Computed values

Compound; Symmetry; System; Method; Remark; Result; experiment
GeBi₂Te₄; R3m; Si atom occupying a Bi lattice site (site 2 of 2), 1 in every 8 substituted; LDA; doubtful: it includes the strain energy of another functional's geometry; substitution energy E_sub 0.69 eV; -
AgCuIn₄; I422; (100) facet, 13.8 Å thick film; vdW-DF2; -; density of states within about 0.2 eV of the Fermi energy 0.461 states/eV per atom; -
BN; Fmm2; sheet, 4 layers; r2SCAN+rVV10; -; valence band maximum below the vacuum level 5.92 eV; -
Ag2CuSn; P21/m; (100) surface, 9.8 Å film; r2SCAN+SOC; -; E_vac − EF 4.43 eV; -
NbW2Mo3; C2/m; -; r2SCAN; -; min. internuclear distance 2.711 Å; -
B4N3P; Cm; -; r2SCAN; -; "computed largest eigenvalue gap in the neighborhood of the Fermi level 1.060 eV; computed energy of the lowest unoccupied state relative to the highest occupied state 1.060 eV"; -
RuAl₂; I4/mmm; (110) facet, 4.5 Å thick film; PBE; -; surface formation energy 1.75 J/m²; -
Ti2W2AlC3; P3m1; Ge substituting for Al (next to 6 Al and 6 Ti), 16.7% Ge; r2SCAN; -; "lattice parameter a 3.052 Å; unit-cell parameter c 23.58 Å; average nearest-neighbor distance at the 12-coordinate dopant site 2.934 Å; volume change per atom -0.293 %"; -
zinc-blende ZnS; -; (110) facet, 7.7 Å thick film; HSE06@PBE; -; valence band maximum below the vacuum level 6.90 eV; ionisation energy = 7.5 eV ((110) face, photoemission)
MnZnS₂; Cm; Al atom occupying a Zn lattice site, 1 in every 8 substituted; PBE0; doubtful; largest atomic spin magnetic moment 4.402 μ_B; -
TiCoNiSi₂; I4̄m2; (100) facet, 5.4 Å thick film; LDA; doubtful: it includes the strain energy of another functional's geometry; surface formation energy 2.76 J/m²; -
In₃P₂Sb; P3m1; (112̄0) facet, 8.6 Å thick film; LDA; -; CBM depth below vacuum 4.02 eV; -